{"compound": "RuTi3", "space_group": "No. 71", "system": "under biaxial strain of +1% in the (001) plane", "method": "HLE17", "density of states within about 0.2 eV of the Fermi energy [states/eV per atom]": 1.276, "average band velocity magnitude at EF [10⁵ m/s]": 2.490}
{"compound": "Cs2KLa3Te6", "space_group": "C2/m", "method": "PBEsol", "εs": 13.3}
{"compound": "K2PtS2", "space_group": "Cmc21", "system": "at 2 GPa", "measured": "K2PtS2 (Immm) at ambient pressure: volume 23.82 Å³/atom (diffraction)", "method": "MACE-MPA-0 (machine-learned potential)", "mean atomic volume [A^3/atom]": 24.2}
{"compound": "Sr2Y", "space_group": "No. 139", "method": "PBEsol", "formation enthalpy [eV atom⁻¹]": 0.19}
{"compound": "Ru4Sc3W", "space_group": "No. 123", "method": "HSE12", "density of states within about 0.2 eV of the Fermi energy [states/eV per atom]": 0.262}
{"compound": "CsLaTe2", "space_group": "No. 194", "method": "r²SCAN", "calculated min. direct gap [eV]": 2.438}
{"compound": "PdCu", "space_group": "P-6m2", "method": "r²SCAN", "density of states within about 0.2 eV of the Fermi energy [states/eV per atom]": 0.457, "average band velocity magnitude at EF [10⁵ m/s]": 6.548, "isotropically averaged Drude plasma energy [eV]": 6.600, "basal-plane Drude plasma energy ħω_p [eV]": 6.914, "unscreened plasma frequency along c [eV]": 5.921, "direction-averaged ρλ [10⁻¹⁶ Ω m²]": 8.325}
{"compound": "Tl2MgGeS4", "space_group": "I-42m", "method": "GW (G0W0 from HSE06)", "calculated Eg [eV]": 1.94}
{"compound": "B3 zinc oxide", "measured": "ZnO (P63mc): volume 11.90 Å³/atom (298 K, diffraction)", "method": "AFQMC", "mean atomic volume [A^3/atom]": 11.9}
{"compound": "NiSiV", "space_group": "No. 74", "method": "r²SCAN", "formation enthalpy [eV atom⁻¹]": -0.56}
{"compound": "Cd2SiTe4", "space_group": "I-42m", "method": "WC", "calculated Eg [eV]": 1.30}
{"compound": "Ag2GeMgSe4", "space_group": "No. 121", "method": "r²SCANh", "mean atomic volume [A^3/atom]": 25.8}
{"compound": "Rb2SeCl4Br2", "space_group": "I4/mmm", "method": "PBEsol+D3(BJ)-ATM", "average high-frequency dielectric constant": 4.313, "directionally averaged long-wavelength refractive index": 2.077, "signed birefringence (nε − nω)": 0.159}
{"compound": "Ca2MgN2", "space_group": "No. 12", "method": "HSE06", "calculated min. direct gap [eV]": 1.070}
{"compound": "GeO7Sc2Si", "space_group": "No. 8", "method": "r²SCAN", "mean bond length at the Si site for 4-fold coordination [Å]": 1.633, "mean bond length at the Ge site for 4-fold coordination [Å]": 1.741}
{"compound": "monoclinic Ba2BiO6Ta", "method": "HSE06", "mean distance d_avg of the 6 nearest atoms from the Bi site [Å]": 2.340}
{"compound": "Ta3Zn2Zr", "space_group": "No. 42", "method": "PET-OMat-S (machine-learned potential)", "mean atomic volume [A^3/atom]": 17.6}
{"compound": "I2OSr2", "space_group": "No. 72", "system": "under biaxial strain of +2% in the (100) plane", "method": "SCAN+rVV10", "calculated Eg [eV]": 3.60}
{"compound": "Sc2Se4Sn", "space_group": "No. 12", "method": "LDA", "calculated Eg [eV]": 0.00}
{"compound": "GaInSb2Se2Te4", "space_group": "No. 6", "method": "rVV10", "remark": "doubtful: the cell and its end members may not have kept one structure", "enthalpy of mixing ΔH_mix from the R3m end members InSbSeTe2 and GaSbSeTe2 [meV/atom]": 14.57}
{"compound": "MgYCo4", "space_group": "F-43m", "method": "rVV10", "formation enthalpy [eV atom⁻¹]": -0.16}
{"compound": "Pb3S2Se2Sn", "space_group": "No. 65", "method": "PBEsol", "lowest zone-center optical phonon frequency (negative if imaginary) [cm^-1]": -66.27}
{"compound": "tellurium dioxide (TeO2)", "space_group": "No. 5", "system": "pressurized to 1.5 GPa", "measured": "TeO2 (alpha-TeO2 (paratellurite), P41212) at ambient pressure: smallest direct gap 3.79 eV (powder, diffuse reflectance spectroscopy)", "method": "r²SCAN", "remark": "doubtful: it relaxed to a cell whose proportions differ from the given one's by over 8%", "calculated min. direct gap [eV]": 3.396}
{"compound": "AuCoIn3", "space_group": "No. 156", "system": "pressurized to 9 GPa", "method": "r²SCAN", "density of states within about 0.2 eV of the Fermi energy [states/eV per atom]": 0.290, "isotropically averaged Drude plasma energy [eV]": 4.458, "basal-plane Drude plasma energy ħω_p [eV]": 4.908, "unscreened plasma frequency along c [eV]": 3.384, "direction-averaged ρλ [10⁻¹⁶ Ω m²]": 18.52, "ρλ figure of merit for basal-plane transport [10⁻¹⁶ Ω m²]": 15.44}
{"compound": "CoSb2-type iridium pernitride", "system": "+1.5% uniaxial deformation along [100]", "method": "HSE06", "calculated Eg [eV]": 1.19}
{"compound": "CdIn2MgPt2", "space_group": "No. 115", "system": "(001) in-plane biaxial strain of +2%, no out-of-plane cell relaxation", "method": "HSE06", "density of states within about 0.2 eV of the Fermi energy [states/eV per atom]": 0.405, "average in-plane stress (tensile positive) [GPa]": 3.481}
{"compound": "O8P2SrZr", "space_group": "No. 12", "method": "HSE06", "calculated Eg [eV]": 5.96}
{"compound": "Ca5As8", "space_group": "C2/m", "method": "PET-OMAD-S+D3(BJ) (machine-learned potential)", "K0 [GPa]": 54}
{"compound": "In6LuO2Sc", "space_group": "No. 225", "system": "in the Y6LuScO2 lattice", "method": "r²SCAN", "remark": "without LO-TO splitting", "highest phonon wavenumber at q = 0 (without LO–TO splitting) [cm^-1]": 189}
{"compound": "InB3P2Sb2", "space_group": "P-4m2", "method": "r²SCAN+SOC", "formation enthalpy [eV atom⁻¹]": 0.16}
{"compound": "PbSeSnTe", "space_group": "No. 160", "method": "PBEsol", "volumetric mass density [g/cm³]": 7.442, "average distance from each atom to its closest neighbor [Å]": 3.047, "a [Å]": 4.380, "c-axis length [Å]": 21.45, "mean distance d_avg of the 6 nearest atoms from the Sn site [Å]": 3.064}
{"compound": "SrAg2GaIn", "space_group": "Imm2", "method": "BEEF-vdW", "density of states within about 0.2 eV of the Fermi energy [states/eV per atom]": 0.486}